BeSiAsP (Cc, #9), (20-1) slab / r2SCAN+rVV10 / surface energy 1.2 J/m²
Ag<sub>8</sub>Bi<sub>7</sub>IrF<sub>32</sub> (C2/m, #12), NM calculation / r2SCAN0 / formation energy -2.1 eV per atom
Gd<sub>7</sub>InMo<sub>12</sub>O<sub>48</sub> (Cm, #8) / r2SCAN (remark: the magnetic order is undecided) / largest atomic moment 6.86 μB / magnetisation 0.07 T / lead of parallel spins over the best other order 0.0 meV per magnetic atom
CuS<sub>2</sub> (Pnnm, #58) / r2SCAN / shear modulus 35 GPa / Young's modulus 92 GPa
Ag<sub>2</sub>CuSbS<sub>4</sub> (I-42m, #121) / r2SCANh / computed band gap 0.7 eV
Li<sub>2</sub>CuSn (F-43m, #216), (221) slab / r2SCAN / surface energy 0.8 J/m²
HfGeTe<sub>4</sub> (Cmc2<sub>1</sub>, #36) / QSGW / computed band gap 1.0 eV [experiment: optical gap 0.6 eV (assuming an indirect gap, at room temperature, from a Tauc plot of absorption)]
Fe<sub>2</sub>Co<sub>13</sub> (C2/m, #12), (100) slab / r2SCAN / surface energy 2.8 J/m²
Cd2Ge2AsP3 (C2), (201) surface / r2SCAN / adsorption energy of whole CH4 in r2SCAN -0.14 eV
SrTaO2N (P4/mmm), (201) surface / r2SCAN+rVV10 (remark: about 0.5 eV more on a face of like energy) / semilocal electron affinity 3.62 eV / semilocal ionisation energy 4.38 eV
TlLa<sub>3</sub>O<sub>6</sub> (Ia-3, #206) / HSE06 / formation energy -2.7 eV per atom
Sr<sub>3</sub>Al<sub>2</sub>O<sub>6</sub> (P2<sub>1</sub>, #4) / G₀W₀@r2SCAN / computed band gap by G0W0 5.67 eV [experiment: Sr3Al2O6 (Pa-3): band gap 6.3 eV]
Y2NbCo2 (Immm) / r2SCAN / volume 19 Å³ per atom
MgGeP2 (I-42d) / r2SCAN / distance from the electrons' edge to the other spin's 0.00 eV / electrons' distance to the next band at their edge 0.29 eV / holes' least distance to the next band, among the states near their edge 0.15 eV / hole mass in the lightest direction 0.34 mₑ / hole mass in the heaviest direction 0.61 mₑ / distance from the holes' edge to the other spin's 0.00 eV
Li<sub>2</sub>Ta<sub>3</sub>N<sub>5</sub> (C2/m, #12) / r2SCAN / formation energy -1.3 eV per atom
Cd<sub>5</sub>TeS<sub>4</sub> (I-4, #82) / r2SCAN / formation energy -0.7 eV per atom
Pt<sub>2</sub>InTe<sub>3</sub> (P-3m1, #164) / r2SCAN+rVV10 / formation energy -0.5 eV per atom
Y2Ni21B6 (Fm-3m), no spin / r2SCAN / computed band gap 0.0 eV
Zr<sub>4</sub>O<sub>5</sub>N<sub>2</sub> (I4cm, #108) / the study of doping limits (r2SCAN, against HSE06's band edges) / n-type doping limit below the conduction-band bottom 0.95 eV / p-type doping limit above the valence-band top 2.33 eV
Mg<sub>5</sub>Te<sub>4</sub>Se (P3m1, #156) / r2SCAN+rVV10 / computed band gap 2.4 eV
Zr<sub>8</sub>SnSi<sub>7</sub> (P-1, #2) / r2SCAN / shear modulus 88 GPa / Young's modulus 219 GPa
Ga<sub>4</sub>Sb<sub>2</sub>S<sub>9</sub> (P2<sub>1</sub>/m, #11) / r2SCAN+rVV10 / volume 22 Å³ per atom
V<sub>2</sub>O<sub>5</sub> (C2/m, #12), Pb-for-vanadium substitution (Pb<sub>V</sub>) / r2SCAN+rVV10, against HSE06's band edges / defect's donor level, below the conduction-band bottom 1.95 eV / defect's acceptor level, above the valence-band top 2.74 eV / defect's deepest level, from the nearer band edge 1.19 eV
pseudobrookite-type Ga<sub>2</sub>TiO<sub>5</sub>, (011) slab / r2SCAN / ionization potential 7.1 eV